First-principles data

crystal	symmetry	case	method	remark	result	measured
LaMoO4	C2/c	-	HSE06	-	largest atomic spin magnetic moment 0.545 Bohr magnetons	-
NaTlSe2S	Cm	-	HSEsol	-	calculated smallest direct gap 1.551 eV; harmonic mean of the directional hole effective masses 0.617 m_0	-
Sb4O7	P-1	-	HSE06	-	lowest optical-branch frequency at the BZ center (negative for an imaginary mode) 12.59 cm⁻¹	-
CsRb2AuF4	Imm2	-	r2SCAN	-	V/N 22 Å³ per atom	-
Cd2Zn3S2Se3	Imm2	-	PBEsol	-	transverse sound velocity v_t of the polycrystalline aggregate 2.107 km s⁻¹; θ_D from the mean sound velocity 247.1 K	-
Ni2Ga2Al	P-3m1	ε_biax = +1% in the (0001) plane, all other strains zero	PBEsol	-	lowest optical-branch frequency at the BZ center (negative for an imaginary mode) 142.5 cm⁻¹	-
Cd4Al	Immm	-	r2SCAN	-	lowest optical-branch frequency at the BZ center (negative for an imaginary mode) 44.34 cm⁻¹	-
cesium hydrogen fluoride	R-3m	-	vdW-DF	doubtful	harmonic mean of the directional hole effective masses 3.944 m_0	-
Pt2PdAu3	P-3m1	-	PET-OMAD-S (machine-learned potential)	-	bulk modulus B_0 207 GPa	-
iron monosulfide	P4/nmm	uniaxial [100] strain of -2%	rVV10	-	V/N 16 Å³ per atom	unstrained FeS (P4/nmm): volume 17.03 Å³/atom (298 K, diffraction)
Ca2RhNiZn	Imm2	external pressure of 3 GPa	r2SCAN	-	unit-cell parameter a 4.078 Å; lattice constant b 8.542 Å; unit-cell parameter c 5.374 Å; density 5.449 g cm⁻³; mean nearest-neighbour (NN) spacing 2.641 Å; minimum first-shell distance around Ca 2.895 Å	-
Zr6AlC	R-3	-	HSE06	without LO-TO splitting	highest-frequency Γ mode without LO–TO splitting 576 cm⁻¹	-
LiTaIrAl	F-43m	ε_biax = +4.5% in the (001) plane, all other strains zero	r2SCAN+D3(BJ)	without LO-TO splitting	highest-frequency Γ mode without LO–TO splitting 423 cm⁻¹	-
SO2	P1	at 1 GPa	mBEEF	-	calculated energy band gap 3.1 eV	-
Hf3TiRh4As4	P-43m	-	HSE06	-	density 10.04 g cm⁻³; mean nearest-neighbour (NN) spacing 2.572 Å; unit-cell parameter a 5.983 Å; average bond length from Ti to its 4 closest atoms 2.533 Å; average bond length from Hf to its 4 closest atoms 2.610 Å	-
MgCu4S3Te2	R3m	-	AM05	-	calculated energy band gap 0.0 eV	-
YPdAlSi2	I-4m2	-	r2SCAN	-	intrinsic resistivity at 300 K 44 μΩ-cm	-
L12 Pt3Ag	Pm-3m	uniaxial [001] strain of -1.6%	PBEsol	-	lowest optical-branch frequency at the BZ center (negative for an imaginary mode) 120.2 cm⁻¹	-
Pt3SSe5	R3	-	r2SCAN+D3(BJ)	-	unit-cell parameter a 6.400 Å; unit-cell parameter c 15.76 Å; density 9.019 g cm⁻³; mean nearest-neighbour (NN) spacing 2.464 Å; average bond length from Se to its 3 closest atoms 2.507 Å	-
WV2S2Se4	Cm	-	r2SCAN+D3(BJ)	-	electronic DOS in a window of about ±0.2 eV centered on the Fermi energy 0.206 states/eV per atom; spin polarisation of the electronic states near the Fermi level -3.23 %; largest atomic spin magnetic moment 1.115 Bohr magnetons	-
Ti2Ir3Al	P4/mmm	-	r2SCAN	-	elastic tensor component C33 381.0 GPa; elastic tensor component C44 103.7 GPa; polycrystalline Poisson's ratio ν (Hill average) 0.300; aggregate compressional wave velocity V_P 5.443 km s⁻¹; transverse sound velocity v_t of the polycrystalline aggregate 2.910 km s⁻¹; θ_D from the mean sound velocity 397.8 K	-
Zn6ZrO8	Fm-3m	-	vdW-DF2	-	ΔH_f -1.8 eV atom⁻¹	-
LiTiNO	P-6m2	-	PBEsol	-	elastic tensor component C13 67.24 GPa; elastic tensor component C33 499.0 GPa; elastic tensor component C44 118.5 GPa; polycrystalline Poisson's ratio ν (Hill average) 0.326	-
MgCd3Se4	P-43m	-	PET-MAD-S 1.6 (machine-learned potential)	-	mean κ_lat (T = 300 K) 5.884 W/(m K); κ_l,avg (300 K, no isotope scattering) 6.005 W/(m K)	-
NiAs-type SnCu	-	biaxially strained by +2.4% in the (10-10) plane	LDA	-	electronic DOS in a window of about ±0.2 eV centered on the Fermi energy 0.340 states/eV per atom; mean carrier speed at the Fermi energy 11.39 10⁵ m/s	-
PdTeO3	P21/m	-	HSE06	-	calculated smallest direct gap 2.461 eV	-
disilicon dinitride oxide	Cmc21	-	rev-vdW-DF2	-	calculated energy band gap 4.9 eV	-
TiPd7	Fm-3m	biaxially strained by -1.5% in the (001) plane	EAM (force field)	-	lowest optical-branch frequency at the BZ center (negative for an imaginary mode) 70.60 cm⁻¹	-
Mg2SeTe	R3m	ε_biax = -3.6% in the (0001) plane, all other strains zero	PET-OMat-S (machine-learned potential)	-	lowest optical-branch frequency at the BZ center (negative for an imaginary mode) 34.79 cm⁻¹	-
Mo4RhPt3	Amm2	-	PET-OMat-S (machine-learned potential)	-	V/N 15 Å³ per atom	-
Si3C	P-3m1	+3% uniaxial strain along [11-20]	CHGNet 0.3.0 (machine-learned potential)	doubtful: it relaxed to a cell whose proportions differ from the given one's by over 8%	V/N 14 Å³ per atom	-
LaYPtRh	Amm2	-	PET-MAD-S 1.6 (machine-learned potential)	-	V/N 23 Å³ per atom	-